DFT results

W2MoO9 in Cmmm (+2% biaxial strain in the (010) plane, other dimensions held) was studied in PET-OMAD-S (machine-learned potential), where its energy relative to the unstrained cell equals 17.32 meV/atom and its mean in-plane stress, positive in tension equals 8.871 GPa.
Within DFT (LDA), CoPdPt in P3m1 (on the lattice of CoPdNi) is found to have a magnetic moment of 0.80 μB/atom.
Measurements on LiCl (Fm-3m) find a density of 2.07 g/cm³ (theoretical density). Measurements on LiCl (P63mc) find a = 3.852, c = 6.118 Å (film, 223 K, powder X-ray diffraction). wurtzite LiCl was studied in DFT-r2SCAN, where its density equals 1.737 g/cm³, its mean distance to the nearest neighbour equals 2.360 Å, its lattice constant a equals 3.883 Å, its lattice constant c equals 6.206 Å and its mean distance from the Li site to its 4 nearest neighbours equals 2.361 Å.
Within SevenNet-0 (machine-learned potential), monoclinic Hf2SSeTe2 in C2/m (remark: without LO-TO splitting) is found to have a highest zone-center phonon of 249 cm-1.
trigonal Zn3Hg2MgSe6 in P31m was studied in PET-OMat-S+D3(BJ) (machine-learned potential), where its lowest optical phonon at the zone centre (negative if imaginary) equals 29.68 cm⁻¹.
monoclinic Pt3NiGeSi3 in Pm was studied in DFT-PBEsol, where its calculated band gap equals 0.00 eV.
Within DFT-r2SCAN, monoclinic VTiNb2O8 in Cm (+1.5% [001] uniaxial strain) is found to have a magnetic moment of 0.19 μB/atom.
Within PET-MAD-S 1.6 (machine-learned potential), BaSrTiSnO6 in F-43m (-4.5% biaxial strain in the (001) plane) is found to have a volume of 12.3 Å³/atom.
rhombohedral Al2InScO6 in R3 ((11-20) biaxial strain, ε∥ = +2%, ε⊥ = 0) was studied in RPBE, where its energy relative to the unstrained cell equals 9.042 meV/atom and its mean in-plane stress, positive in tension equals 6.593 GPa.
orthorhombic Zn2HgMgO4 in Ima2 was studied in MACE-MPA-0 (machine-learned potential), where its bulk modulus equals 96 GPa.
cubic NiTi2 in Fd-3m (-2.4% [001] uniaxial strain) was studied in DFT-r2SCAN, where its density of states within about 0.4 eV of the Fermi level equals 1.301 states/eV per atom.
When SnS2 (P-3m1) is measured, the band gap is 2.1 eV (berndtite). Within DFT-HSE06, 2H-SnS2 in P-3m1 is found to have a calculated band gap of 2.08 eV.